When tetragonal Co<sub>2</sub>HfGa (No. 123) is calculated with DFT-HSE06, the density of states within about 0.2 eV of the Fermi level is 0.323 states/eV per atom and the mean Fermi velocity is 5.027 10⁵ m/s.
We ran DFT (LDA) on trigonal ZrSn<sub>2</sub>S<sub>3</sub>Se<sub>3</sub> (No. 156) (remark: doubtful: the gap is so narrow that the bands may be crossed or inverted) and found that its calculated smallest direct gap is 0.643 eV.
When CaScNi2Ga2 (P-3m1) is calculated with DFT-HSE06, the bulk modulus is 74 GPa.
We ran optB88-vdW on PtCoO2 (R-3m) and found that its volume is 10.6 Å³ per atom.
When orthorhombic La<sub>2</sub>Ni<sub>2</sub>O<sub>3</sub>N (No. 69) is calculated with GAM (remark: doubtful: it includes the strain energy of another functional's geometry), the energy of mixing from LaNiO2 and LaNiN2 in the P4/mmm structure is -32.79 meV/atom.
When orthorhombic Ca<sub>2</sub>SiO<sub>4</sub> (No. 55) is calculated with AM05, the volume is 11.1 Å³ per atom. Experiment gives Ca2SiO4 (P21/c) a volume of 14.02 Å³/atom (298 K, diffraction).
When tetragonal PdNiSn<sub>4</sub> (No. 123) (on the lattice of PdAuSn4) is calculated with DFT-PBEsol, the resistivity at 300 K is 18.5 μΩ cm.
When Mo4GaGe (P4/mmm) is calculated with DFT-r2SCAN, the energy of formation is -0.04 eV per atom.